{"formula": "tetragonal ordered Hg0.2Zn0.8Te", "sg": "#119", "xc": "Stillinger-Weber (force field)", "bulk modulus [GPa]": 49}
{"formula": "monoclinic KHClI", "sg": "#6", "xc": "DFT-PBEsol", "bulk modulus [GPa]": 6}
{"formula": "hexagonal CaPdO3", "sg": "#186", "xc": "hybrid DFT (HSE06)", "calculated smallest direct gap [eV]": 3.627, "hole mass (harmonic mean over directions) [m_e]": 2.013}
{"formula": "ZnCd4S2Se3", "sg": "R3m", "xc": "DFT-PBEsol", "volume [Å³ per atom]": 25.6}
{"formula": "cinnabar CdTe", "xc": "Stillinger-Weber (force field)", "volume [Å³ per atom]": 32.1, "measured": "CdTe (F-43m): volume = 34.01 Å³/atom (diffraction)"}
{"formula": "orthorhombic Sr2Mg3O5", "sg": "#71", "case": "+1.6% uniaxial strain along [001]", "xc": "DFT-PBEsol", "remark": "without LO-TO splitting", "highest zone-center phonon [cm⁻¹]": 577}
{"formula": "trigonal ordered In0.5Al0.5P", "sg": "#156", "xc": "PBEsol+D3(BJ)", "volume [Å³ per atom]": 22.6}
{"formula": "BeO", "sg": "P42/mnm", "case": "+2% uniaxial strain along [110], other dimensions held", "xc": "DFT (LDA)", "calculated smallest direct gap [eV]": 7.217, "measured": "unstrained BeO (wurtzite, P63mc): band gap = 10.5 eV (approximate value)"}
{"formula": "Sr2Y2O5", "sg": "C2/m", "xc": "MACE-MPA-0 (machine-learned potential)", "remark": "without LO-TO splitting", "highest zone-center phonon [cm⁻¹]": 501}
{"formula": "triclinic ZrAuCl6", "sg": "#2", "case": "-2% biaxial strain in the (010) plane", "xc": "rVV10", "lowest optical phonon at the zone centre (negative if imaginary) [cm⁻¹]": 56.64}
{"formula": "orthorhombic LaScC", "sg": "#59", "xc": "DFT (r2SCAN)", "volume [Å³ per atom]": 23.3}
{"formula": "orthorhombic CdHgZnSe3", "sg": "#44", "xc": "PET-OMAD-S (machine-learned potential)", "bulk modulus [GPa]": 54}
{"formula": "tetragonal Ta4Pd", "sg": "#139", "xc": "PET-MAD-S 1.6 (machine-learned potential)", "lowest optical phonon at the zone centre (negative if imaginary) [cm⁻¹]": 85.65}
{"formula": "rhombohedral Pb2Si3", "sg": "#166", "case": "on the lattice of Sn2Si3", "xc": "DFT (r2SCAN)", "mean distance to the nearest neighbour [Å]": 2.473, "mean distance from the Pb site to its 4 nearest neighbours [Å]": 2.624}
{"formula": "YGaAl2N4", "sg": "Pmm2", "xc": "optPBE-vdW", "remark": "without LO-TO splitting", "highest zone-center phonon [cm⁻¹]": 682}
{"formula": "trigonal Zr2CN", "sg": "#156", "xc": "HISS", "volume [Å³ per atom]": 12.4}
{"formula": "rhombohedral LaAsO3", "sg": "#160", "xc": "DFT (r2SCAN)", "volume [Å³ per atom]": 20.2}
{"formula": "Ga2BNP2", "sg": "Cm", "xc": "MACE-MPA-0 (machine-learned potential)", "shear modulus (Hill average) [GPa]": 42.81, "Young's modulus (Hill average) [GPa]": 109.3, "Poisson's ratio (Hill average)": 0.276, "Vickers hardness (empirical estimate) [GPa]": 6.464, "longitudinal speed of sound in a polycrystal [km/s]": 5.669, "transverse speed of sound in a polycrystal [km/s]": 3.151}
{"formula": "NaTe", "sg": "P63/mmc", "case": "on the lattice of NaSe", "xc": "GLLB-SC", "calculated smallest direct gap [eV]": 0.716}
{"formula": "Ca4GeP", "sg": "P4/mmm", "xc": "MN15-L", "calculated band gap [eV]": 0.00}
{"formula": "orthorhombic GaAl2BP4", "sg": "#38", "xc": "WC", "calculated band gap [eV]": 0.79}
{"formula": "orthorhombic Lu2S2Te", "sg": "#71", "xc": "DFT-PBEsol", "remark": "doubtful", "electron effective mass [electron masses]": 0.56}
{"formula": "monoclinic Ca5VO6", "sg": "#12", "case": "-2% uniaxial strain along [010]", "xc": "hybrid DFT (HSE06)", "remark": "not the ground state", "calculated band gap [eV]": 2.71}
{"formula": "tetragonal BaPtPb3", "sg": "#107", "xc": "optPBE-vdW", "remark": "without LO-TO splitting", "highest zone-center phonon [cm⁻¹]": 128}
{"formula": "monoclinic CoSn2I6", "sg": "#12", "case": "on the lattice of CoPb2I6", "xc": "DFT (r2SCAN)", "magnetic moment [μB per atom]": 0.33}
{"formula": "tetragonal ZrVAg", "sg": "#129", "xc": "hybrid DFT (HSE06)", "density of states within about 0.2 eV of the Fermi level [states/eV per atom]": 0.709}
{"formula": "Ga2AlP2As", "sg": "Imm2", "xc": "LMBJ", "remark": "doubtful", "electron effective mass [electron masses]": 0.42}
{"formula": "tetragonal ordered In2SnTe0.5S0.5", "sg": "#82", "xc": "hybrid DFT (HSE06)", "formation energy [eV per atom]": -0.22}
{"formula": "tetragonal RhNi2Ag3", "sg": "#123", "case": "on the lattice of RhNi2Zn3", "xc": "DFT (LDA)", "density of states within about 0.2 eV of the Fermi level [states/eV per atom]": 1.352, "spin polarisation near the Fermi level [%]": -17.76, "largest spin moment on one atom [μB]": 0.291}
{"formula": "chalcopyrite CuBSe2", "case": "+3% uniaxial strain along [110]", "xc": "MS-PBEl", "volume [Å³ per atom]": 17.2}
{"formula": "WMo2Cr", "sg": "F-43m", "case": "-2.25% biaxial strain in the (001) plane", "xc": "DFT (r2SCAN)", "remark": "without LO-TO splitting", "highest zone-center phonon [cm⁻¹]": 288}
{"formula": "HfTiPd", "sg": "P4/nmm", "xc": "hybrid DFT (HSE06)", "volume [Å³ per atom]": 17.7}